With DFT-r2SCAN, we obtain for half-Heusler ZrRhBi an E<sub>form</sub> of -0.8 eV per atom.

Calculations on C15 GdNi<sub>2</sub> with DFT-r2SCAN yield an E<sub>form</sub> of -0.3 eV per atom.

With DFT-r2SCAN, we obtain for Hg<sub>3</sub>ZnS<sub>4</sub> (space group P-43m) an E<sub>form</sub> of -0.4 eV per atom.

Calculations on Ni2TiAl (space group Fm-3m) with DFT-r2SCAN yield an E<sub>form</sub> of -0.6 eV per atom.

Calculations on Hf<sub>2</sub>Si (space group I4/mcm) with DFT-r2SCAN yield an E<sub>form</sub> of -0.8 eV per atom. In the lab, Hf2Si (I4/mcm) shows a formation enthalpy of -188.3 kJ/mol.

With r²SCAN+U, we obtain for TlNiP3O9 (space group R3) an E<sub>form</sub> of -2.2 eV per atom.

With DFT-r2SCAN, we obtain for ErMn<sub>2</sub>Ge<sub>2</sub> (space group I4/mmm) an E<sub>form</sub> of -0.6 eV per atom.

With DFT-r2SCAN, we obtain for pyrochlore Lu<sub>2</sub>Ti<sub>2</sub>O<sub>7</sub> an E<sub>form</sub> of -3.6 eV per atom.

Calculations on TaMn<sub>2</sub>Pt<sub>9</sub> (space group P4/mmm) with DFT-r2SCAN yield an E<sub>form</sub> of -0.6 eV per atom.

With DFT-r2SCAN, we obtain for Li<sub>3</sub>Al<sub>2</sub> (space group R-3m) an E<sub>form</sub> of -0.2 eV per atom.

With r²SCAN+rVV10, we obtain for orthorhombic SiSe<sub>2</sub> (space group Ibam) an E<sub>form</sub> of -0.5 eV per atom. Experimentally, SiSe2 (Ibam) has a formation enthalpy of -180 kJ/mol, or -0.61 eV/atom (298 K, thermochemical tables).

Calculations on Ba2PbO3 (space group P21/c) with DFT-HSE06 yield an E<sub>form</sub> of -2.1 eV per atom.

With DFT-r2SCAN, we obtain for CoBe3 (space group I4/mmm) an E<sub>form</sub> of -0.2 eV per atom.

With r²SCAN+rVV10, we obtain for rhombohedral Bi<sub>2</sub>Te<sub>3</sub> (spin polarization neglected) an E<sub>form</sub> of -0.3 eV per atom. Experiment gives Bi2Te3 (R-3m) a formation enthalpy of -79.1 kJ/mol, or -0.164 eV per atom (at 298 K, by electromotive force measurements).

Calculations on LaPt<sub>8</sub>PbB<sub>2</sub> (space group P6/mmm) with DFT-r2SCAN yield an E<sub>form</sub> of -0.5 eV per atom.

Calculations on In4SnO7 (space group Pmn21) with DFT-r2SCAN yield an E<sub>form</sub> of -1.5 eV per atom.

With DFT-r2SCAN, we obtain for Y<sub>3</sub>AlO<sub>6</sub> (space group Cmc2<sub>1</sub>) an E<sub>form</sub> of -3.7 eV per atom.

With DFT-r2SCAN, we obtain for Fe<sub>6</sub>Ga<sub>2</sub>B (space group P-3m1) an E<sub>form</sub> of 0.0 eV per atom.

Calculations on LuIrPtSi2 (space group P4/nmm) with DFT-r2SCAN yield an E<sub>form</sub> of -1.1 eV per atom.

Calculations on Ti<sub>2</sub>NbSi (space group P4<sub>2</sub>/n) with DFT-r2SCAN yield an E<sub>form</sub> of -0.5 eV per atom.

Calculations on Rb2Ge2S5 (space group C2/c) with r²SCAN+rVV10 yield an E<sub>form</sub> of -0.9 eV per atom.

With DFT-r2SCAN, we obtain for V4SiSb2 (space group I4/mcm) an E<sub>form</sub> of -0.4 eV per atom.

With DFT-r2SCAN, we obtain for BaCaNi<sub>3</sub>Ge<sub>2</sub> (space group Pmma) an E<sub>form</sub> of -0.5 eV per atom.

Calculations on CaMg<sub>2</sub>Pd (space group Cmcm) with DFT-r2SCAN yield an E<sub>form</sub> of -0.5 eV per atom.

Calculations on K3Cu3As2 (space group R-3m) with r²SCAN+rVV10 yield an E<sub>form</sub> of -0.4 eV per atom.

With DFT-r2SCAN, we obtain for Tc<sub>2</sub>Si (space group P2<sub>1</sub>/m) an E<sub>form</sub> of -0.3 eV per atom.

With r²SCAN+D4, we obtain for trigonal Ge<sub>2</sub>Sb<sub>2</sub>Te<sub>5</sub> an E<sub>form</sub> of -0.1 eV per atom. When Ge2Sb2Te5 (P-3m1) is measured, the formation enthalpy is -96.16 kJ/mol (layered tetradymite-like, 298 K, silver-saturated, extrapolated from 455-505 K, EMF of galvanic cells).

With r²SCAN+rVV10, we obtain for Nd<sub>2</sub>Zr<sub>3</sub>O<sub>8</sub>Br<sub>2</sub> (space group Pbcn) an E<sub>form</sub> of -3.4 eV per atom.

Calculations on RbK2Ag3P2 (space group R-3m) with r²SCAN+rVV10 yield an E<sub>form</sub> of -0.4 eV per atom.

Calculations on WSeS (space group P-6m2) with vdW-DF3-opt2 yield an E<sub>form</sub> of -0.7 eV per atom.

With DFT-r2SCAN, we obtain for LaIn<sub>2</sub>Br<sub>5</sub> (space group Pnma) an E<sub>form</sub> of -1.5 eV per atom.

With r²SCAN+U, we obtain for RbCuO2 (space group Cmcm) an E<sub>form</sub> of -1.1 eV per atom.